At the r2SCAN meta-GGA level, Hf4TaW3Si4 in I-42m shows a theoretical band-gap energy of 0.00 eV.
According to HISS, tetragonal Al₅NbRuTi in P4/mmm has a theoretical band-gap energy of 0.00 eV.
At the r2SCAN meta-GGA level, tetragonal AuH₅Li₂ in I4mm shows a theoretical band-gap energy of 0.39 eV.
At the evGW@r2SCAN level, AgIn2AsS2 in I-4m2 (at 4 GPa) shows a theoretical band-gap energy of 0.83 eV.
At the DFT-LDA level, hexagonal AlNbTi in P6₃/mmc (+3.6% shear strain between [11-20] and [1-100]) shows a theoretical band-gap energy of 0.00 eV.
At the HISS level, orthorhombic CaCuIn₂ in Cmcm shows a theoretical band-gap energy of 0.00 eV.
At the DD-RSH-CAM+SOC level, monoclinic ordered Mg₀.₈Zn₀.₂S₀.₄Se₀.₂Te₀.₄ in Cm shows a theoretical band-gap energy of 3.04 eV.
At the HSE06 hybrid DFT level, tetragonal Ag₂Al₂La in I4/mmm (-0.75% biaxial strain in the (110) plane) shows a theoretical band-gap energy of 0.00 eV.
Measurements on unstrained SiC (2H, P63mc) find a band gap of 3.33 eV. At the DD-RSH-CAM level, wurtzite silicon carbide (-3% uniaxial strain along [0001]) shows a theoretical band-gap energy of 3.47 eV.
According to HSE06 hybrid DFT, tetragonal GaMg₂Sn in I4/mmm has a theoretical band-gap energy of 0.00 eV.
At the DFT (PBEsol) level, orthorhombic Al₃W in Pmm2 shows a theoretical band-gap energy of 0.00 eV.
At the HSE06+D3(BJ) level, trigonal Ga₃In₃S₃SeTe₂ in P31m shows a theoretical band-gap energy of 0.93 eV.
At the DD-RSH-CAM level, rhombohedral BrF₂Rb in R3̄m shows a theoretical band-gap energy of 8.03 eV.
At the HSE06 hybrid DFT level, rhombohedral GeLa₂Rh₃ in R3̄m shows a theoretical band-gap energy of 0.00 eV.
At the DD-RSH-CAM level, Al5As4Sb in I-4 (+1.6% uniaxial strain along [001], other dimensions held) shows a theoretical band-gap energy of 1.96 eV.
As measured, Ga0.8Al0.2As (alloy, F-43m) has a band gap of 1.7 eV (film, host layers of quantum well solar cell). At the HSE06 hybrid DFT level, tetragonal ordered Ga₀.₈Al₀.₂As in I4̄m2 shows a theoretical band-gap energy of 1.54 eV.
At the optB88-vdW level, NiAs-type titanium arsenide (at 2 GPa) shows a theoretical band-gap energy of 0.00 eV.
At the HSE06 hybrid DFT level, cubic MgNiPtZn in F4̄3m shows a theoretical band-gap energy of 0.00 eV.
According to r2SCAN meta-GGA, monoclinic AsClI₂Mg₂Zn in Pm has a theoretical band-gap energy of 2.47 eV.
According to PBEsol+DMFT, rhombohedral Ba₂LiNi in R3m has a theoretical band-gap energy of 0.00 eV.
In the lab, Cu2S3Si (Cc) shows a band gap of 2.56 eV (powder). At the ωB97X level, monoclinic Cu₂S₃Si shows a theoretical band-gap energy of 7.50 eV.
When BP (F-43m) is measured, the band gap is 2.0 eV (adamantine, 300 K). At the DD-PBE0 level, zincblende boron phosphide in F4̄3m shows a theoretical band-gap energy of 1.86 eV.
At the HSE06 hybrid DFT level, tetragonal Br₂Cl₄Fr₂NaSc in I4/mmm (on the lattice of Fr2AgScBr2Cl4) shows a theoretical band-gap energy of 5.02 eV.
At the HISS+SOC level, monoclinic ordered PbS₀.₂₅Se₀.₅Te₀.₂₅ in P2/m (-1.6% biaxial strain in the (001) plane) (remark: doubtful: the gap is so narrow that the bands may be crossed or inverted) shows a theoretical band-gap energy of 0.07 eV.
At the TM level, monoclinic In₄LuS₈Sc in C2/m shows a theoretical band-gap energy of 0.00 eV.
At the HSE06 hybrid DFT level, rhombohedral BrCdNSr in R3̄m shows a theoretical band-gap energy of 1.99 eV.
Experiment gives TiSe2 (1T, normal state (1x1x1), P-3m1) a band gap of 0.08 eV (300 K, ARPES). At the mTASK level, tetragonal titanium diselenide (TiSe₂) in P4₂/mnm shows a theoretical band-gap energy of 0.00 eV.
According to rMGGAC, orthorhombic Ag₂H₂OS in Pmn2₁ has a theoretical band-gap energy of 1.31 eV.
Experimentally, MgO (magnesia, Fm-3m) has a band gap of 7.8 eV. According to DFT (PBEsol), MgO in F-43m has a theoretical band-gap energy of 3.51 eV.
According to HSE06 hybrid DFT, orthorhombic NSc₂Ti in Immm has a theoretical band-gap energy of 0.00 eV.
At the DFT (PBEsol) level, monoclinic strontium peroxide (SrO₂) in C2/c (-0.75% biaxial strain in the (001) plane) shows a theoretical band-gap energy of 2.88 eV.
According to DD-r2SCANH, rhombohedral Cd₂HfO₆Sn in R3 has a theoretical band-gap energy of 4.53 eV.